DFT results

According to PBE, spinel FeCr2S4 has a maximum on-site magnetic moment of 2.93 μB, a spontaneous magnetization of 0.19 T, a magnitude of the spin polarisation of the Fermi-level density of states of 99 % and an energy of the lowest non-ferromagnetic order relative to the ferromagnetic state of -149 meV per magnetic atom. When FeCr2S4 (Fd-3m) is measured, the ordered moment is 4.2 μB (powder, for Fe, neutron diffraction) and the saturation moment per atom is 0.2686 μB (normal spinel, single crystal, 4.2 K, SQUID magnetometry).

According to r2SCAN+U, Cs2NiPdF6 (P4/mmm, #123) has a maximum on-site magnetic moment of 1.73 μB, a spontaneous magnetization of 0.00 T and an energy of the lowest non-ferromagnetic order relative to the ferromagnetic state of -192 meV per magnetic atom.

According to r2SCAN, Lu2Mn2FeGaSi4 (P4/mnc, #128) has a maximum on-site magnetic moment of 2.41 μB, a spontaneous magnetization of 0.00 T and a magnitude of the spin polarisation of the Fermi-level density of states of 0.0 %.

According to r2SCAN, CdPd2F6 (I4_1/amd, #141) has a maximum on-site magnetic moment of 1.33 μB, a spontaneous magnetization of 0.00 T and an energy of the lowest non-ferromagnetic order relative to the ferromagnetic state of -146.3 meV per magnetic atom.

According to r2SCAN+U, CaUF6 (P42/m) (remark: the magnetic order is undecided) has a maximum on-site magnetic moment of 1.66 μB, a spontaneous magnetization of 0.00 T and an energy of the lowest non-ferromagnetic order relative to the ferromagnetic state of 0.0 meV per magnetic atom.

According to r2SCAN+U, Cs3NiO2(O2) (P-1, #2) (remark: the magnetic order is undecided) has a maximum on-site magnetic moment of 0.81 μB, a spontaneous magnetization of 0.06 T and an energy of the lowest non-ferromagnetic order relative to the ferromagnetic state of 0.0 meV per magnetic atom.

At the r2SCAN+U level, KFeSi2O6 (C2) shows a maximum on-site magnetic moment of 3.80 μB, a spontaneous magnetization of 0.00 T and an energy of the lowest non-ferromagnetic order relative to the ferromagnetic state of -4.6 meV per magnetic atom.

At the r2SCAN level, Lu2FeNi3Al2 (Pn-3m, #224) shows a maximum on-site magnetic moment of 2.18 μB, a spontaneous magnetization of 0.00 T, a magnitude of the spin polarisation of the Fermi-level density of states of 0.0 % and an energy of the lowest non-ferromagnetic order relative to the ferromagnetic state of -14 meV per magnetic atom.

At the PBE level, Mn3Si (P6_3/mmc, #194) shows a maximum on-site magnetic moment of 1.70 μB, a spontaneous magnetization of 0.00 T, a magnitude of the spin polarisation of the Fermi-level density of states of 0.0 % and an energy of the lowest non-ferromagnetic order relative to the ferromagnetic state of -71 meV per magnetic atom. In experiments on Mn3Si (DO3, Fm-3m), the ordered moment is 1.7 μB (for Mn, B site, neutron diffraction).

According to r2SCAN+U, Ca2ThMoO6 (P2_1, #4) has a maximum on-site magnetic moment of 1.04 μB, a spontaneous magnetization of 0.17 T and an energy of the lowest non-ferromagnetic order relative to the ferromagnetic state of 1 meV per magnetic atom.

At the r2SCAN level, Lu2Fe3Si (R-3m, #166) shows a maximum on-site magnetic moment of 2.42 μB, a spontaneous magnetization of 0.00 T, a magnitude of the spin polarisation of the Fermi-level density of states of 0.0 % and an energy of the lowest non-ferromagnetic order relative to the ferromagnetic state of -64 meV per magnetic atom.

According to PBE, LuIr2 (I4/mmm, #139) has a maximum on-site magnetic moment of 0.23 μB, a spontaneous magnetization of 0.11 T, a magnitude of the spin polarisation of the Fermi-level density of states of 35 % and an energy of the lowest non-ferromagnetic order relative to the ferromagnetic state of 2 meV per magnetic atom.

At the r2SCAN level, CsKMn3S4 (C2/m, #12) shows a maximum on-site magnetic moment of 4.10 μB, a spontaneous magnetization of 0.00 T and an energy of the lowest non-ferromagnetic order relative to the ferromagnetic state of -288 meV per magnetic atom.

According to r2SCAN, Ce3SiCl3 (Pm-3m, #221) has a maximum on-site magnetic moment of 1.09 μB, a spontaneous magnetization of 0.07 T and a magnitude of the spin polarisation of the Fermi-level density of states of 14 %.

At the r2SCAN level, ScTiCo2H6 (Amm2, #38) shows a maximum on-site magnetic moment of 1.10 μB, a spontaneous magnetization of 0.47 T, a magnitude of the spin polarisation of the Fermi-level density of states of 100 % and an energy of the lowest non-ferromagnetic order relative to the ferromagnetic state of 15 meV per magnetic atom.

According to PBE, C14 MgCo2 has a maximum on-site magnetic moment of 1.49 μB, a spontaneous magnetization of 0.79 T, a magnitude of the spin polarisation of the Fermi-level density of states of 62 % and an energy of the lowest non-ferromagnetic order relative to the ferromagnetic state of 39 meV per magnetic atom.